Computed values

PET-OMAD-S (machine-learned potential) gives Hf2ZrTiO8 (P-42m) (-0.5% biaxial strain in the (001) plane) a volume of 10.5 Å³ per atom.

LDA predicts that SnZr2CGe2 (P3m1) has a volume of 20.5 Å³ per atom.

PBE predicts that rock-salt hafnium(III) nitride (at 6 GPa) has a volume of 11.4 Å³ per atom. Measurements on HfN (Fm-3m) at ambient pressure find a volume of 11.53 Å³/atom (diffraction).

PET-OMat-S (machine-learned potential) gives CoCuRh4O8 (F-43m) (-1.5% uniaxial strain along [001]) a volume of 11.3 Å³ per atom.

PBE predicts that CuIn (P4/mmm) (started as Cmmm) has a volume of 17.8 Å³ per atom.

r²SCAN+D3(BJ) gives SnGeO3 (C2/m) (-0.75% biaxial strain in the (001) plane) a volume of 13.5 Å³ per atom.

PBEsol predicts that Mg2CdZnSe4 (P4/mmm) has a volume of 20.4 Å³ per atom.

SevenNet-0+D3(BJ) (machine-learned potential) predicts that 39R-carborundum has a volume of 10.3 Å³ per atom. Measurements on SiC (P3m1) find a volume of 10.35 Å³/atom (diffraction).

WC gives Sr2MgB2O6 (C2/m) a volume of 11.3 Å³ per atom. Experiment gives it a volume of 11.35 Å³/atom (113 K, diffraction).

LDA predicts that K2PbGeO4 (C2) has a volume of 16.2 Å³ per atom.

MACE-MPA-0 (machine-learned potential) predicts that CsLuMn2O6 (P-6m2) (at 3 GPa) has a volume of 12.3 Å³ per atom.

SevenNet-0 (machine-learned potential) gives Ga2AlBN4 (Pm) (-1% biaxial strain in the (001) plane) a volume of 9.7 Å³ per atom.

PBE gives Sn2ZrTiO6 (P4mm) a volume of 14.2 Å³ per atom.

PET-MAD-S 1.6 (machine-learned potential) gives C7Sn (Cm) a volume of 10.4 Å³ per atom.

PBE gives BaAg2GeS4 (I-42m) a volume of 24.7 Å³ per atom. In the lab, BaAg2GeS4 (I-42m) shows a volume of 23.36 Å³/atom (diffraction).

PBE+D3(BJ) predicts that rock-salt zinc(II) sulfide (Fm-3m) has a volume of 16.0 Å³ per atom. When ZnS (10-layer polytype, P63mc) is measured, the volume is 19.76 Å³/atom (diffraction).

PBEsol predicts that ZrHf3O8 (Immm) has a volume of 12.4 Å³ per atom.

PBEsol gives ZrMo7Si8 (Pmmm) a volume of 14.5 Å³ per atom.

LDA gives Si4C3Ge (Pmm2) (at 8 GPa) a volume of 12.2 Å³ per atom.

SevenNet-l3i5 (machine-learned potential) gives Ba2BiPbS6 (C2/m) a volume of 28.0 Å³ per atom.

AM05 predicts that wurtzite GaSb (P63mc) has a volume of 29.3 Å³ per atom.

PET-OMat-S (machine-learned potential) gives CaCl2-type platinic oxide (+1.2% biaxial strain in the (001) plane) a volume of 11.2 Å³ per atom.

PET-OMat-S (machine-learned potential) gives Rb4CrPtF12 (R-3m) a volume of 18.7 Å³ per atom.

r2SCAN gives Cu (Fm-3m) a volume of 11.4 Å³ per atom. As measured, it has a volume of 11.60 Å³/atom (diffraction).